First-principles data

With hybrid DFT (HSE06), we obtain for Y₃ScGeBiTe₂ (Pm) a calculated Eg of 0.00 eV.
With EAM (force field), we obtain for TaW6Mo (P4/mmm) a Voigt–Reuss–Hill shear modulus of 139.5 GPa, a polycrystalline Young's modulus (Hill) of 360.1 GPa, an elastic stiffness coefficient c11 of 475.6 GPa, an elastic stiffness coefficient c12 of 188.9 GPa, an elastic stiffness coefficient c13 of 196.9 GPa and an elastic stiffness coefficient c33 of 462.1 GPa.
With r²SCAN+D3(BJ)-ATM, we obtain for Ba2GaNbO6 (P4/mmm) (remark: without LO-TO splitting) a top zone-centre optical mode of 695 cm⁻¹.
With WC, we obtain for TaSi₃C₂Ge₂ (P4̄m2) an average volume per atom of 14.5 Å³/atom.
With PET-OMat-S (machine-learned potential), we obtain for HfNa₂Cl₄Br₂ (C2/m) a minimum optical phonon frequency ω_min at the Γ point (imaginary modes negative) of -30.79 cm⁻¹.
Calculations on InSbTe₂ (Imma) with PET-OMAD-S (machine-learned potential) yield a bulk elastic modulus of 45 GPa.
Calculations on RhFeReGe (F4̄3m) with hybrid DFT (HSE06) (remark: doubtful) yield an E_f of 0.18 eV atom⁻¹.
Calculations on Sr2In6Sn (P-3m1) with DFT-PBEsol yield a minimum optical phonon frequency ω_min at the Γ point (imaginary modes negative) of 39.13 cm⁻¹.
In experiments on Ga2S3 (Cc) at ambient pressure, the band gap is 3.4 eV. Calculations on Ga₂S₃ (R3̄m) (at 4.5 GPa) with HSE06+D3(BJ) yield a calculated Eg of 0.56 eV.
Calculations on SnV₂Nb (Ama2) with DFT-PBEsol yield an electronic density of states near the Fermi level (within about 0.2 eV) of 1.322 states/eV per atom.
With hybrid DFT (HSE06), we obtain for ZrHf₂PbO₇ (P2₁/m) an average volume per atom of 14.5 Å³/atom.
With PET-MAD-S 1.6 (machine-learned potential), we obtain for Li2MgGeS4 (I-4) an average volume per atom of 20.9 Å³/atom.
Calculations on β-cristobalite SiO2 (I-42d) (+2.4% biaxial strain in the (100) plane) with GLLB-SC (remark: doubtful) yield a directionally averaged hole effective mass (harmonic mean) of 2.549 m₀.
With SevenNet-0+D3(BJ) (machine-learned potential), we obtain for Ga4Al3As7 (C2) (C2 order with 62% unlike pairs) (remark: without LO-TO splitting) a top zone-centre optical mode of 321 cm⁻¹.
Measurements on FeB (Pnma) find an ordered moment of 1.1 μB (for Fe, 4 K, magnetisation). Calculations on FeB (Pnma) (spins ferromagnetic) with DFT-PBEsol yield an electronic density of states near the Fermi level (within about 0.2 eV) of 0.801 states/eV per atom, a DOS spin polarization near EF of -77.62 % and a largest on-site spin moment of 1.161 μB.
With DFT-PBEsol, we obtain for Cu₂Cr₄CN (Pmm2) (-1.5% uniaxial strain along [001]) an average volume per atom of 10.1 Å³/atom.
Calculations on ordered Hg₀.₂₅Cd₀.₇₅S₀.₅Se₀.₅ (R3m) with DFT-PBEsol yield an average volume per atom of 26.7 Å³/atom.
Calculations on FeBaS₂O₈ (P3̄m1) (+1.5% uniaxial strain along [0001]) with DFT-PBEsol yield a largest on-site spin moment of 3.496 μB, an energy difference ΔE with respect to the unstrained lattice of 0.572 meV/atom and an applied uniaxial stress (σ > 0 for tension) of 0.861 GPa.
Calculations on C₅H₅Br₅ (P2₁/c) (at 4 GPa) with HSE06+D3(BJ) yield a calculated Eg of 4.72 eV.
Measurements on unstrained BiO2 (C2/c) find an optical gap of 2.0 eV (at an unstated temperature). Calculations on BiO₂ (C2/c) (+1% biaxial strain in the (001) plane) with evGW0@r²SCAN yield a calculated Eg of 2.45 eV.
With PET-OMat-S (machine-learned potential), we obtain for AlFeSi₂ (Cmcm) (+1.5% uniaxial strain along [001]) an average volume per atom of 13.2 Å³/atom.
With DFT (r2SCAN), we obtain for Ni₂TaP₂ (P3̄m1) a length of lattice vector a of 3.665 Å, a length of lattice vector c of 5.755 Å, a ρ of 8.937 g cm⁻³ and an average nearest-neighbor distance of 2.256 Å.
With HSE06+D3(BJ), we obtain for C₂H₆S₂ (P2₁2₁2₁) an electron effective mass m* of 1.46 m₀.
With MACE-MPA-0 (machine-learned potential), we obtain for ordered Mg₀.₅Hg₀.₅SnAs₂ (I4̄) a Voigt–Reuss–Hill shear modulus of 13.01 GPa, a polycrystalline Young's modulus (Hill) of 35.71 GPa, an elastic stiffness coefficient c11 of 59.61 GPa, an elastic stiffness coefficient c12 of 42.47 GPa, an elastic stiffness coefficient c13 of 40.35 GPa and an elastic stiffness coefficient c33 of 54.16 GPa.
With hybrid DFT (HSE06), we obtain for AgLiB₂S₄ (I4̄) (+3.38% shear strain between [110] and [001]) a calculated minimum direct band gap of 3.449 eV, an energy difference ΔE with respect to the unstrained lattice of 2.875 meV/atom and a stress in shear of 1.768 GPa.
Calculations on RhRu5 (Cmmm) with mBEEF yield an electronic density of states near the Fermi level (within about 0.2 eV) of 0.998 states/eV per atom.
Calculations on C₂H₆Cl₂SO (P2₁) with PET-MAD-S 1.6+D3(BJ) (machine-learned potential) yield a minimum optical phonon frequency ω_min at the Γ point (imaginary modes negative) of 21.69 cm⁻¹.
With DFT (r2SCAN), we obtain for Al₅InAs₄P₂ (P3m1) a median photon energy hν for optical transitions of 4.878 eV.
Calculations on TaAs₂ (C2/m) (+2% biaxial strain in the (001) plane) with DFT-PBEsol yield an average volume per atom of 18.2 Å³/atom.
Calculations on MgMn4S3Se2 (R3m) with DFT (r2SCAN) (remark: not the ground state) yield a bulk elastic modulus of 60 GPa.
With SevenNet-0+D3(BJ) (machine-learned potential), we obtain for GaCd₂AgSe₄ (Cm) (+2% biaxial strain in the (010) plane, other dimensions held) an energy difference ΔE with respect to the unstrained lattice of 6.862 meV/atom and a half-trace of the in-plane stress tensor (compression negative) of 1.955 GPa.
With DFT (r2SCAN), we obtain for Li₅Pt (C2/m) (on the lattice of PtAu5) an electronic density of states near the Fermi level (within about 0.2 eV) of 0.362 states/eV per atom.